Computed values

With PET-MAD-S 1.6 (machine-learned potential), we obtain for In2GeTe (I-42d) a V/N of 32.4 Å³ per atom.

When InN (P63mc) is measured, the volume is 15.39 Å³/atom (diffraction). With GFN1-xTB (tight binding), we obtain for indium nitride (F-43m) a V/N of 17.4 Å³ per atom.

With LDA, we obtain for ZnSbSe (Pmn2_1) an average DOS within approximately ±0.2 eV of the Fermi level of 0.313 states/eV per atom.

With r2SCAN, we obtain for PdTa (P4/nmm) an E_f of -0.38 eV atom⁻¹.

Calculations on CaSrNCl (R-3m) with SCAN+rVV10 yield a V/N of 20.6 Å³ per atom.

With PET-MAD-S 1.6+D3(BJ) (machine-learned potential), we obtain for CsRb3TeHI (Imm2) a bulk modulus K of 13 GPa.

Experimentally, MnSe2 (cubic, Pa-3) has an ordered moment of 5 μB (for Mn, 4.2 K). With SCAN, we obtain for manganese diselenide (P6_3/mmc) (remark: not the ground state) a spin polarization near the Fermi level of 97.10 % and a maximum site-projected spin moment of 3.576 μB.

With r2SCAN+SOC, we obtain for Bi2La3Se (Immm) an average DOS within approximately ±0.2 eV of the Fermi level of 0.379 states/eV per atom.

Calculations on vanadium monosulfide (Cm) with PBEsol yield a calculated band gap of 0.00 eV.

Calculations on PdTa3 (Pm-3n) with HSE06 yield an average DOS within approximately ±0.2 eV of the Fermi level of 0.772 states/eV per atom, a Hill-averaged shear modulus G_H of 99.51 GPa, an isotropic Young's modulus in the Voigt–Reuss–Hill (VRH) scheme of 259.7 GPa, a C11 of 437.7 GPa, a C12 of 114.2 GPa and a C44 of 71.11 GPa.

With optB88-vdW, we obtain for Ag2Y2Se3S (Cm) (under 4 GPa pressure) a V/N of 23.4 Å³ per atom.

Experiment gives ZnSe0.5Te0.5 (alloy, F-43m) a band gap of 2.12 eV. Calculations on Zn2SeTe (P3m1) with HLE17 yield a calculated band gap of 1.34 eV.